TaTiCo₃Cu (R3m), +1.6% uniaxial strain along [0001]
functional: hybrid DFT (HSE06)
calculated band-gap energy: 0.00 eV

Pb₂ZnMoO₆ (I4/m)
functional: MACE-MPA-0 (machine-learned potential)
softest optical mode frequency at q = 0 (negative if unstable): -71.98 1/cm

C₄H₂₁NO₆ (P2₁/m), at 0.5 GPa
functional: TASK
remark: doubtful
hole effective mass mh* harmonically averaged over directions: 5.774 m_e

W₃MoSe₆Te₂ (Pmm2), +2.25% shear strain between [010] and [001]
functional: r2SCAN+D3(BJ)
electron band mass: 0.59 m_e

Zr₃S₄Se₂, ultrathin sheet
functional: DFT (PBEsol)
nearest-neighbor distance averaged over all atoms: 2.568 Å
thickness t measured between outermost atomic centres: 3.244 Å
cell parameter a: 3.667 Å
b: 19.05 Å
mean bond length between the Zr site and its 6 nearest neighbours: 2.592 Å

V₃FeAl₂C₂ (P3m1)
functional: PBEsol+DMFT
maximum long-time d-shell magnetic moment in the paramagnetic phase: 0.959 μ_B
maximum instantaneous local moment of a d shell: 1.917 μ_B
mass enhancement m*/m: 1.860

YbIrIn₅ (P4/mmm)
functional: DFT (r2SCAN)
atomic volume: 22.8 Å^3/atom
experiment: volume 22.57 Å³/atom (diffraction)

discandium carbide (Sc₂C) (P3̄m1)
functional: DFT (r2SCAN)
cell parameter a: 3.329 Å
lattice parameter c: 5.664 Å
crystallographic density Dx: 3.113 g cm⁻³
nearest-neighbor distance averaged over all atoms: 2.285 Å
shortest bond length from C to its first coordination sphere: 2.285 Å
maximum distance from C to its first-shell neighbors: 2.285 Å